## Co3PdMn4 (Im-3m)
r2SCAN+rVV10 results
magnetization M: 2.2 μB per atom

## Ag4Al (Cmmm)
PET-OMat-S (machine-learned potential) results
remark: without LO-TO splitting
highest Γ-point phonon frequency: 266 cm^-1

## tetragonal PbTiO3 (P4mm), +1.5% uniaxial strain along [110]
r2SCAN results
remark: doubtful: two programs disagree under PBEsol
lattice constant c: 4.219 Å
mean transverse normal strain: -1.329 %
measured: unstrained PbTiO3 (tetragonal perovskite, P4mm): a = 3.902, c = 4.143 Å

## CuPd2In (Fm-3m), constrained to the HfPd2In lattice
optB88-vdW results
theoretical Eg: 0.0 eV

## berndtite (tin disulfide) (P-3m1)
LDA results
remark: without LO-TO splitting
highest Γ-point phonon frequency: 338 cm^-1
measured: highest zone-centre phonon = 339 cm⁻¹ (single crystal, room-temperature far-infrared reflectivity)

## Pt2CoAl3 (P4/mmm), under uniaxial strain of +1.5% in the [110] direction
HSE06 results
remark: without LO-TO splitting
highest Γ-point phonon frequency: 383 cm^-1

## BaNbRhAs2 (I-4m2)
r2SCAN results
density: 7.026 g/cc
mean distance to the closest neighbouring atom: 2.732 Å
lattice parameter a: 4.099 Å
lattice constant c: 13.59 Å
⟨dNN⟩ (Rh site, 4-fold coordination): 2.551 Å

## Rb3KS2 (P-4m2)
PBEsol results
theoretical Eg: 2.0 eV

## Al2SiS (I-42d)
MS2 results
electron band mass: 0.35 m₀

## Ti3B4 (Immm)
HSE03 results
near-Fermi-level density of states (DOS, window half-width ≈ 0.2 eV): 0.250 states/eV per atom

## columbite titanium dioxide, [001], [100] shear strain component = +5.4%
PBEsol+U results
theoretical Eg: 3.0 eV
measured: TiO2 (Pbcn): band gap = 3.18 eV (powder, nanostructure, valence-loss EELS and UV-VIS diffuse reflectance)

## Rb2NaAgTiSe4 (C222), P = 8 GPa
r2SCAN results
longest Se–X distance (X = first-shell neighbor): 2.608 Å
volume change: -21.38 %

## InAlS3 (R3m), +1.5% (0001) biaxial strain
M08-SO results
theoretical min. direct gap: 4.997 eV

## Sb2S2Te (C2/m)
rVV10 results
lattice parameter a: 7.129 Å
b lattice parameter: 4.120 Å
lattice constant c: 9.818 Å
density: 5.164 g/cc
mean distance to the closest neighbouring atom: 2.830 Å
average distance from Sb to its 3 nearest neighbors: 2.737 Å

## ZrTa2Pd3Zn6 (Imm2)
PET-MAD-S 1.6 (machine-learned potential) results
Hill-averaged shear modulus GH: 32.23 GPa
Young's modulus (Voigt–Reuss–Hill average): 90.04 GPa
νH: 0.397
polycrystalline longitudinal sound velocity: 4.232 km s⁻¹
transverse elastic wave velocity in the polycrystal: 1.750 km s⁻¹
elastic-constant Debye temperature TD: 237.4 K

## ZnV2O6 (Amm2)
PBEsol+U results
mean electronic dielectric constant ε∞: 3.793
zero-frequency electronic refractive index (directional average): 1.948

## CoNi2Fe3 (C2/m)
EAM (force field) results
elastic-constant Debye temperature TD: 356.6 K

## Cu2YGaS4 (I-4)
MACE-MPA-0 (machine-learned potential) results
volume: 21 Å^3/atom

## Au3SeF2 (Immm)
r2SCAN+SOC results
theoretical Eg: 0.0 eV

## Cu2NiPt (P4/mmm), constrained to the Cu2NiCo lattice
PBEsol+SOC results
theoretical Eg: 0.0 eV

## Pb3P4 (P-43m)
r2SCAN results
volume: 28 Å^3/atom

## AgAuCuSbTe4 (P222)
r2SCAN results
E_form: 0.0 eV/atom

## WAs (P4/nmm)
PET-OMAD-S (machine-learned potential) results
volume: 15 Å^3/atom

## CsCdTlCl6 (P312), -0.75% biaxial strain in the (0001) plane
r2SCAN results
volume: 35 Å^3/atom